Computed values

crystal & symmetry & system & experiment & method & remark & result \\
\hline
TaWS2Se2 & P3m1 & at 4 GPa & - & r²SCAN & - & density of states within about 0.2 eV of the Fermi level 0.414 states/eV per atom \\
ordered Mg0.5Zn0.5SnO3 & R3 & on the lattice of MgZnGe2O6 & - & r²SCAN & - & theoretical band gap 3.4 eV \\
hcp Hf & P63/mmc & - & - & revPBE+SOC & - & density of states within about 0.2 eV of the Fermi level 0.790 states/eV per atom \\
ordered Sr0.5Ca1.5HgSn & P-4m2 & +3% uniaxial strain along [001], other dimensions held & - & PET-MAD-S 1.6 (machine-learned potential) & - & energy relative to the unstrained cell 7.015 meV/atom; uniaxial stress, positive in tension 2.534 GPa \\
In5Sb4Bi & R3m & +2.4% biaxial strain in the (0001) plane, other dimensions held & - & GGA-PBEsol & - & energy relative to the unstrained cell 11.80 meV/atom; mean in-plane stress, positive in tension 2.106 GPa \\
Sr2RuSnO6 & I4/m & - & - & BLYP & not the ground state & theoretical band gap 0.0 eV \\
ordered Al0.5Sc0.25In0.25N & P2/m & - & - & r²SCAN & - & volume 10 Å³ per atom \\
wurtzite aluminium arsenide & - & - & AlAs (zinc blende, F-43m): highest zone-centre phonon = 363 cm⁻¹ (Raman) & PBE+D3(BJ) & without LO-TO splitting & top optical phonon 363 cm⁻¹ \\
molybdenum(IV) sulfide & - & 2D slab & - & PBE0@PBE & - & theoretical band gap 3.0 eV \\
ordered SnS1.25Se0.75 & Cm & -0.8% uniaxial strain along [100] & - & GGA-PBEsol & - & volume 24 Å³ per atom \\
lithium hexafluoroarsenate(V) & R-3 & -3% uniaxial strain along [11-20] & - & GGA-PBEsol & - & theoretical band gap 5.0 eV \\
LiAlSn2O6 & R3 & - & - & GGA-PBEsol & - & volume 11 Å³ per atom \\